Within PET-OMat-S (machine-learned potential), YBiV2O8 (I-4m2) is found to have an average lattice thermal conductivity at 300 K of 2.807 W m⁻¹ K⁻¹, a lattice thermal conductivity perpendicular to the c axis at 300 K of 2.331 W m⁻¹ K⁻¹, a c-axis κ$_{lat}$ at 300 K of 3.759 W m⁻¹ K⁻¹ and an average lattice thermal conductivity of the isotopically pure crystal at 300 K of 2.809 W m⁻¹ K⁻¹. tetragonal B$_{2}$NAs (#122) was studied in PET-MAD-S 1.6 (machine-learned potential), where its average lattice thermal conductivity at 300 K equals 76.67 W m⁻¹ K⁻¹, its lattice thermal conductivity perpendicular to the c axis at 300 K equals 80.06 W m⁻¹ K⁻¹, its c-axis κ$_{lat}$ at 300 K equals 69.89 W m⁻¹ K⁻¹ and its average lattice thermal conductivity of the isotopically pure crystal at 300 K equals 77.76 W m⁻¹ K⁻¹. α-B (R-3m) (-1.5% uniaxial strain along [11-20]) was studied in PET-OMAD-S (machine-learned potential), where its average lattice thermal conductivity at 300 K equals 118.4 W m⁻¹ K⁻¹, its lattice thermal conductivity perpendicular to the c axis at 300 K equals 103.2 W m⁻¹ K⁻¹, its c-axis κ$_{lat}$ at 300 K equals 148.9 W m⁻¹ K⁻¹ and its average lattice thermal conductivity of the isotopically pure crystal at 300 K equals 142.4 W m⁻¹ K⁻¹. As measured, unstrained B (phase not stated) has a thermal conductivity of 25.96 W/(m K) (298 K, crystalline boron) and a thermal conductivity of 28.6 W/(m K) (polycrystal, 293 K). As measured, unstrained B (β, R-3m) has a thermal conductivity of 0.27 W/(cm K), or 27 W/(m K) (single crystal, 290 K, averaged over crystal directions). Within PET-OMat-S (machine-learned potential), trigonal YLaO$_{3}$ (#164) (at 5 GPa) is found to have an average lattice thermal conductivity at 300 K of 3.738 W m⁻¹ K⁻¹, a lattice thermal conductivity perpendicular to the c axis at 300 K of 3.788 W m⁻¹ K⁻¹, a c-axis κ$_{lat}$ at 300 K of 3.639 W m⁻¹ K⁻¹ and an average lattice thermal conductivity of the isotopically pure crystal at 300 K of 3.740 W m⁻¹ K⁻¹. zinc-blende CdSe (F-43m) was studied in PBEsol, where its average lattice thermal conductivity at 300 K equals 9.371 W m⁻¹ K⁻¹ and its average lattice thermal conductivity of the isotopically pure crystal at 300 K equals 9.715 W m⁻¹ K⁻¹. When CdSe (hexagonal, P63mc) is measured, the thermal conductivity is 0.09 W/(cm K). Within PET-OMAD-S (machine-learned potential), TiPtSi (F-43m) is found to have an average lattice thermal conductivity at 300 K of 28.55 W m⁻¹ K⁻¹ and an average lattice thermal conductivity of the isotopically pure crystal at 300 K of 30.01 W m⁻¹ K⁻¹. Within r²SCAN+D3(BJ), trigonal Hf$_{2}$SeS$_{3}$ (#164) is found to have an average lattice thermal conductivity at 300 K of 9.571 W m⁻¹ K⁻¹, a lattice thermal conductivity perpendicular to the c axis at 300 K of 12.92 W m⁻¹ K⁻¹, a c-axis κ$_{lat}$ at 300 K of 2.876 W m⁻¹ K⁻¹ and an average lattice thermal conductivity of the isotopically pure crystal at 300 K of 9.631 W m⁻¹ K⁻¹. K2PdCl4 (P4/mmm) was studied in PET-MAD-S 1.6+D3(BJ) (machine-learned potential), where its average lattice thermal conductivity at 300 K equals 1.001 W m⁻¹ K⁻¹, its lattice thermal conductivity perpendicular to the c axis at 300 K equals 1.002 W m⁻¹ K⁻¹, its c-axis κ$_{lat}$ at 300 K equals 1.000 W m⁻¹ K⁻¹ and its average lattice thermal conductivity of the isotopically pure crystal at 300 K equals 1.009 W m⁻¹ K⁻¹. Within PET-MAD-S 1.6 (machine-learned potential), wurtzite ZnS is found to have an average lattice thermal conductivity at 300 K of 40.26 W m⁻¹ K⁻¹, a lattice thermal conductivity perpendicular to the c axis at 300 K of 40.67 W m⁻¹ K⁻¹, a c-axis κ$_{lat}$ at 300 K of 39.43 W m⁻¹ K⁻¹ and an average lattice thermal conductivity of the isotopically pure crystal at 300 K of 45.23 W m⁻¹ K⁻¹. In the lab, ZnS (F-43m) shows a thermal conductivity of 27 W/(m K) (300 K). In the lab, ZnS (phase not stated) shows a thermal conductivity of 27 W/(m K) (polycrystal, CVD, multispectral grade). In the lab, ZnS (wurtzite, P63mc) shows a thermal conductivity of 27 W/(m K) (in the basal plane). tetragonal SnZrO$_{4}$ (#119) was studied in PET-OMat-S+D3(BJ) (machine-learned potential), where its average lattice thermal conductivity at 300 K equals 14.71 W m⁻¹ K⁻¹, its lattice thermal conductivity perpendicular to the c axis at 300 K equals 17.64 W m⁻¹ K⁻¹, its c-axis κ$_{lat}$ at 300 K equals 8.861 W m⁻¹ K⁻¹ and its average lattice thermal conductivity of the isotopically pure crystal at 300 K equals 14.90 W m⁻¹ K⁻¹. Within r2SCAN, cubic SnRhHfLi (#216) is found to have an average lattice thermal conductivity at 300 K of 16.88 W m⁻¹ K⁻¹ and an average lattice thermal conductivity of the isotopically pure crystal at 300 K of 18.13 W m⁻¹ K⁻¹. rhombohedral Zn$_{2}$Hg$_{2}$MgTe$_{5}$ (#160) was studied in PBEsol (remark: doubtful), where its average lattice thermal conductivity at 300 K equals 1.802 W m⁻¹ K⁻¹, its c-axis κ$_{lat}$ at 300 K equals 0.975 W m⁻¹ K⁻¹ and its average lattice thermal conductivity of the isotopically pure crystal at 300 K equals 1.820 W m⁻¹ K⁻¹. wurtzite BeS (#186) (biaxial ε$_{∥}$ = +1%, (0001) plane) was studied in PET-MAD-S 1.6 (machine-learned potential), where its average lattice thermal conductivity at 300 K equals 108.4 W m⁻¹ K⁻¹, its lattice thermal conductivity perpendicular to the c axis at 300 K equals 110.3 W m⁻¹ K⁻¹, its c-axis κ$_{lat}$ at 300 K equals 104.5 W m⁻¹ K⁻¹ and its average lattice thermal conductivity of the isotopically pure crystal at 300 K equals 115.2 W m⁻¹ K⁻¹. Within r2SCAN, Zn8Te7S (P3m1) is found to have an average lattice thermal conductivity at 300 K of 9.046 W m⁻¹ K⁻¹, a lattice thermal conductivity perpendicular to the c axis at 300 K of 8.968 W m⁻¹ K⁻¹, a c-axis κ$_{lat}$ at 300 K of 9.203 W m⁻¹ K⁻¹ and an average lattice thermal conductivity of the isotopically pure crystal at 300 K of 9.331 W m⁻¹ K⁻¹. Within PET-OMAD-S (machine-learned potential), tetragonal AlGa$_{2}$As$_{3}$ (#119) (biaxial ε$_{∥}$ = +2%, (001) plane) is found to have an average lattice thermal conductivity at 300 K of 24.57 W m⁻¹ K⁻¹, a lattice thermal conductivity perpendicular to the c axis at 300 K of 27.17 W m⁻¹ K⁻¹ and an average lattice thermal conductivity of the isotopically pure crystal at 300 K of 24.89 W m⁻¹ K⁻¹. tetragonal V$_{2}$ScYO$_{8}$ (#119) was studied in r2SCAN, where its average lattice thermal conductivity at 300 K equals 3.389 W m⁻¹ K⁻¹, its lattice thermal conductivity perpendicular to the c axis at 300 K equals 3.197 W m⁻¹ K⁻¹, its c-axis κ$_{lat}$ at 300 K equals 3.772 W m⁻¹ K⁻¹ and its average lattice thermal conductivity of the isotopically pure crystal at 300 K equals 3.391 W m⁻¹ K⁻¹.